First-principles data

compound	symmetry	case	theory	remark	result	measured
ScAcLi$_4$Na$_2$P$_4$	C2/m, #12	-	HSE06 hybrid DFT	-	computed energy band gap 1.2 eV	-
CuKS	Cmcm, #63	-	PET-MAD-S 1.6 (machine-learned potential)	-	frequency of the highest optical mode at Γ in the computed cell 321.6 cm-1	-
hexagonal diamond Si	P63/mmc	+2% biaxial strain in the (11-20) plane, other dimensions held	spline MEAM (force field)	without LO-TO splitting	highest Γ-point phonon frequency 484 cm-1	unstrained Si (4-layer polytype, P63/mmc): highest zone-centre phonon 516 cm⁻¹ (powder, Raman at room temperature)
ZrWSe2Te2	P3m1	-	rVV10	-	bulk modulus K 36 GPa	-
As$_5$AlN$_3$P$_3$	P3m1, #156	-	DFT (PBEsol)	-	heat of formation 0.4 eV/atom	-
TaAlPt4	F-43m	-	r2SCAN meta-GGA	-	electronic density of states near the Fermi level (within about 0.2 eV) 0.528 states/eV per atom	-
CdGeN2	I-42d	-	PET-MAD-S 1.6 (machine-learned potential)	-	min. optical phonon freq. at Γ (imag. as negative) 118.4 cm-1	-
PbGeO$_4$	P2$_1$/c, #14	-	MACE-MPA-0 (machine-learned potential)	-	Debye temperature Θ$_D$ from the average sound velocity 427.7 K	-